Calculated properties

YScCS (No. 160) | DFT (r2SCAN) | V/N 17.1 Å3/atom
Fr2Se (No. 225) | hybrid DFT (HSE06) | V/N 53.0 Å3/atom
TaCo4Ga3 (No. 139) | PET-OMat-S (machine-learned potential) | V/N 12.6 Å3/atom
CoNi3GeSi3 (No. 146) | MACE-MPA-0 (machine-learned potential) | V/N 11.5 Å3/atom
B2 TmCd | DFT (r2SCAN) | V/N 25.9 Å3/atom [measured: volume 24.21 Å³/atom (diffraction)]
Sn2SO3 (No. 166) | hybrid DFT (HSE06) | V/N 16.5 Å3/atom
Ru2IrCo4 (No. 160) | MACE-MPA-0 (machine-learned potential) | V/N 12.6 Å3/atom
ordered Mo0.75W0.25Pt (No. 42) | DFT (r2SCAN) | V/N 15.2 Å3/atom
C7NH3S (No. 1) | r2SCAN+D3(BJ) (remark: doubtful: this method may have relaxed the cell to another structure than the given one) | V/N 11.0 Å3/atom [measured: volume 10.49 Å³/atom (diffraction)]
RbAg3Se2 (No. 12) | DFT (r2SCAN) | V/N 25.1 Å3/atom [measured: volume 24.75 Å³/atom (diffraction)]
Cu2Al3 (No. 12) | PET-OMAD-S (machine-learned potential) | V/N 13.8 Å3/atom
ScTi7As8 (Cm) | PET-MAD-S 1.6 (machine-learned potential) | V/N 17.7 Å3/atom
Zr4AgZn (P4/mmm) | DFT (r2SCAN) | V/N 20.8 Å3/atom
Ag2HgSiS4 (No. 31) | hybrid DFT (HSE06) | V/N 22.6 Å3/atom
TiTa5NiPt (No. 25) | HSE12s | V/N 16.4 Å3/atom
Fe6BGe2 (No. 189) | SevenNet-0 (machine-learned potential) | V/N 11.2 Å3/atom